DFT results

According to rigid-ion Morse (force field), cubic BaTiO<sub>3</sub> (Pm-3m) ((001) in-plane biaxial strain of -1.5%) (remark: without LO-TO splitting) has a top optical phonon of 662 cm-1. When unstrained BaTiO3 (P4mm) is measured, the highest zone-centre phonon is 515 cm⁻¹ (single crystal, Raman).

According to MACE-MPA-0 (machine-learned potential), antiperovskite La<sub>3</sub>InN (Pm-3m) (-3% biaxial (001) strain at constant perpendicular cell length) (remark: without LO-TO splitting) has a top optical phonon of 234 cm-1.

According to DFT-PBEsol, awaruite (Ni<sub>3</sub>Fe) (pressure: 5 GPa) (remark: without LO-TO splitting) has a top optical phonon of 301 cm-1.

According to DFT (LDA), Ba<sub>2</sub>PCl (R-3m) (remark: without LO-TO splitting) has a top optical phonon of 224 cm-1.